Pt3Ti3Ge2Si in C222_1, No. 20 was studied in PET-MAD-S 1.6+D3(BJ) (machine-learned potential), where its compression modulus equals 169 GPa.
Within DFT-PBE, Sr2InNbO6 in P4/mmm (remark: doubtful: it includes the strain energy of another functional's geometry) is found to have a formation enthalpy of -2.47 eV/atom.
ZrSiN2O in Cc, No. 9 was studied in DFT-PBEsol (remark: without LO-TO splitting), where its highest phonon wavenumber at q = 0 (without LO–TO splitting) equals 1006 cm⁻¹.
Within DFT-PBE, a 2D slab of indium monoselenide is found to have a calculated band gap of 1.71 eV.
Al8AsPSb6 in Amm2, No. 38 (shear strain of +5.4% between the [001] and [100] directions) was studied in DFT-r2SCAN, where its harmonic average of the effective mass of holes over crystal directions equals 0.223 m0, its E_strained − E_unstrained equals 11.22 meV per atom and its shearing stress equals 2.430 GPa.
Within DFT (LDA), manganese bismuth in P6_3/mmc, No. 194 ((0001) in-plane biaxial strain of +1.2%) is found to have a magnetic moment per atom of 1.63 Bohr magnetons per atom. Experiment gives unstrained MnBi (NiAs type, P63/mmc) a saturation moment per atom of 1.9 μB.
tungsten(VI) oxide in P-42_1m, No. 113 ((001) in-plane biaxial strain of +0.75%) was studied in DFT-PBE, where its E_strained − E_unstrained equals 0.754 meV per atom and its avg. in-plane stress (+ = tension) equals 1.301 GPa.
α-bismuth monoiodide (starting from C2/m structure 2) was studied in PBE+D3(BJ), where its density equals 7.133 g/cm³, its avg. NN distance rNN equals 3.089 Å, its unit-cell edge length a equals 14.37 Å, its b equals 4.379 Å, its cell length c equals 19.91 Å and its conventional unit cell angle β equals 92.65 degrees.
Within LAK, CuMoTi in F-43m, No. 216 (cell parameters taken from TiMoAl) is found to have a density of states within about 0.2 eV of the Fermi energy of 0.198 states/eV per atom, an avg. Fermi velocity vF of 3.028 10⁵ m/s, a spin polarization P close to the Fermi level of 8.99 % and a maximum site-projected spin moment of 1.725 μ_B.
Cu7Ag2Au3 in P-4m2, No. 115 was studied in AM05 (remark: doubtful: it includes the strain energy of another functional's geometry), where its formation enthalpy equals -0.01 eV/atom.
Within DFT (LDA), MoVSe2Te2 in P3m1, No. 156 (cell parameters taken from WMoSe2Te2) is found to have a density of states within about 0.2 eV of the Fermi energy of 0.424 states/eV per atom, a spin polarization P close to the Fermi level of -14.64 % and a maximum site-projected spin moment of 0.567 μ_B.
WNb in Pm-3m, No. 221 was studied in DFT-PBE, where its density of states within about 0.2 eV of the Fermi energy equals 0.622 states/eV per atom and its avg. Fermi velocity vF equals 7.758 10⁵ m/s.
NbZr2N3 in P-6m2, No. 187 was studied in DFT-PBEsol (remark: doubtful: it includes the strain energy of another functional's geometry), where its formation enthalpy equals -1.69 eV/atom.
Sr2ZrRuO6 in C2/m was studied in DFT-PBE, where its shortest O–X distance (X in the first shell) equals 2.000 Å and its d_max from O to its first coordination shell equals 2.087 Å.
Within DFT-PBE, ordered Mg0.75Zn0.25O in P4/mmm, No. 123 is found to have a volume of 9.8 Å3/atom.
HfGeSiN4 in Cm, No. 8 (+2.4% (001) biaxial strain, out-of-plane dimension fixed) was studied in DFT-PBE, where its calculated band gap equals 1.27 eV.
ordered Sn0.625Ge0.375 in P-43m, No. 215 ((001) in-plane biaxial strain of +1.2%) was studied in DFT-PBE, where its density of states within about 0.2 eV of the Fermi energy equals 0.082 states/eV per atom, its E_strained − E_unstrained equals 1.955 meV per atom and its avg. in-plane stress (+ = tension) equals 0.780 GPa.
Within DFT-PBE, LiBGeO4 in I-4 (+3% shear strain between [110] and [001]) is found to have a static εr of 6.7. In the lab, unstrained LiBGeO4 (I-4) shows a static permittivity of 6.28 (polycrystal, 97% dense, Hakki-Coleman microwave resonator).
ordered Mg0.5Zn0.5Te in P1, No. 1 (ordering with Cm symmetry, 58% of pairs unlike) was studied in DFT (LDA), where its volume equals 30.1 Å3/atom.
Ti2CSi in Pmc21 was studied in DFT-PBEsol, where its formation enthalpy equals -0.57 eV/atom.
Within DFT-PBEsol, β-tridymite SiO2 in P63/mmc (+1.2% biaxial strain in the (0001) plane) is found to have an average electron effective mass of 0.58 m0. As measured, SiO2 (amorphous) has an electron mass of 0.5 m_e (film, tunnelling effective mass, thermally grown thin oxide, Fowler-Nordheim tunnelling).
PtZrAs2Br2 in Pm, No. 6 was studied in rVV10, where its density equals 6.884 g/cm³, its avg. NN distance rNN equals 2.655 Å, its unit-cell edge length a equals 5.367 Å, its b equals 3.665 Å, its cell length c equals 7.554 Å and its conventional unit cell angle β equals 104.7 degrees.
Ni2In-type NiFeGe ((11-20) in-plane biaxial strain of +1.6%) was studied in DFT (LDA), where its density of states within about 0.2 eV of the Fermi energy equals 1.140 states/eV per atom, its spin polarization P close to the Fermi level equals -51.31 % and its maximum site-projected spin moment equals 1.585 μ_B.
AgMo in Cmmm, No. 65 was studied in DFT-r2SCAN, where its volume equals 16.2 Å3/atom.